Simulation summary

## Al6P5As (No. 21), nitrogen replacing arsenic, sublattice concentration 1/6
r²SCAN results
length of lattice vector a: 5.476 Å
b-axis length: 16.43 Å
c-axis lattice parameter: 5.462 Å
avg. dopant–NN distance (4 neighbors): 2.010 Å
relative change in mean atomic volume: -2.112 %

## Pt3Se4Te2, neutral Te vacancy (site 2 of 2) in a sheet, 27-atom cell, from the pure elements
PET-OMat-S (machine-learned potential) results
formation enthalpy: 1.77 eV

## La3GeS2 (Immm), (100) surface, 8.5 Å film
r²SCAN results
mean density of states in a window of roughly ±0.2 eV centred on EF: 0.541 states/eV per atom

## SiGe5N8 (No. 6), neutral silicon on the germanium site (site 2 of 5), 28-atom simulation cell, with respect to the elemental phases
GGA-PBEsol results
formation enthalpy: -2.39 eV

## Ag5Pb2O6 (No. 162), arsenic replacing lead, dopant: As, 16.7%
r²SCAN results
length of lattice vector a: 5.897 Å
c-axis lattice parameter: 6.431 Å
avg. dopant–NN distance (6 neighbors): 1.884 Å
relative change in mean atomic volume: -2.592 %

## Hf2CoSi2(010) surface (No. 12), d_slab = 7.7 Å
HSE results
remark: doubtful: it includes the strain energy of another functional's geometry
surface formation energy: 2.68 J m⁻²

## La2ScIr4Ga3 (No. 21)
HSE results
mean density of states in a window of roughly ±0.4 eV centred on EF: 0.423 states/eV per atom

## Fe2SnPb3 (Fmm2)
GGA-PBEsol results
remark: doubtful
ΔE_mix vs. I4/mcm FeSn2 and I4/mcm FePb2: 24.13 meV atom⁻¹

## ScHfCoZn(110) surface (No. 99), d_slab = 4.5 Å
r²SCAN results
mean nearest-neighbor separation: 2.556 Å
film thickness (nucleus to nucleus): 2.430 Å
shortest interatomic contact: 2.427 Å

## B5N3P2 (R3m)
GGA-PBEsol results
mean density of states in a window of roughly ±0.4 eV centred on EF: 0.046 states/eV per atom

## Mg2GeO4 (No. 164)
rigid-ion Morse (force field) results
single-crystal elastic constant C44: 53.78 GPa
max. Γ phonon freq. (computed cell): 882.5 cm⁻¹
polycrystalline Poisson's ratio ν (Hill average): 0.307
speed of sound (longitudinal, polycrystalline): 6.684 km s⁻¹
transverse sound velocity vt of the polycrystalline aggregate: 3.528 km s⁻¹
elastic Debye temperature θD: 521.8 K
experimental value: Mg2GeO4 (Pnma): longitudinal speed of sound = 7.4 km/s (polycrystal, 98.3% dense, 293 K, ultrasonic); Mg2GeO4 (olivine structure, Pnma): transverse speed of sound = 4.4 km/s (polycrystal, bulk density 4.028 g/cm3)

## CuGa4Al (No. 140), indium replacing gallium, dopant: In, 12.5%
r²SCAN results
remark: doubtful: two programs disagree under PBEsol
c-axis lattice parameter: 10.20 Å
relative change in mean atomic volume: 4.157 %

## Zr4SiC2 (No. 63), chlorine replacing carbon, sublattice concentration 1/8
r²SCAN+SOC results
remark: doubtful: it includes the strain energy of another functional's geometry
energy of substitution: 0.16 eV

## W3MoCr2 (P4/mmm), (110) surface, 4.3 Å film
HSE results
calculated band gap: 0.00 eV

## Ru3PtCu2Al2 (No. 69)
r²SCAN results
mean density of states in a window of roughly ±0.4 eV centred on EF: 0.800 states/eV per atom

## Hf2TaSi2 (No. 127)
r²SCAN results
formation enthalpy: -0.84 eV/atom

## Co2ZrSi2 (No. 139), platinum replacing cobalt, sublattice concentration 1/10
r²SCAN results
mean density of states in a window of roughly ±0.4 eV centred on EF: 0.496 states/eV per atom

## Ta5NbRh2 (No. 115), neutral tantalum-site vacancy (site 1 of 2), 32-atom host supercell
TM results
mean density of states in a window of roughly ±0.4 eV centred on EF: 0.763 states/eV per atom

## Sc6Pt4AlGa (No. 12)
GGA-PBEsol results
mean density of states in a window of roughly ±0.4 eV centred on EF: 0.595 states/eV per atom
ΔE_mix vs. Immm Sc3Pt2Al and Immm Sc3Pt2Ga: 0.911 meV atom⁻¹

## Pd4Al7Co (No. 38), intermediate defect pair
HSEsol results
mean density of states in a window of roughly ±0.4 eV centred on EF: 0.345 states/eV per atom
spin polarization ratio near the Fermi energy: -5.20 %
net spin magnetization integrated over the cell: 3.887 μB
highest spin magnetic moment among all atomic sites: 2.069 μB

## InAlB4N6 (No. 156)
GGA-PBEsol results
calculated HOMO-LUMO gap: 0.021 eV

## Rb2Al2Se3S (No. 6)
HSE results
atomic volume: 35.3 A^3/atom

## PtPdTe3S (No. 156), two-dimensional crystal, N = 2 layers
r²SCAN+rVV10 results
remark: doubtful
electron work function: 4.60 eV

## ZnCd3Hg2O6 (No. 8)
HSE results
atomic volume: 14.4 A^3/atom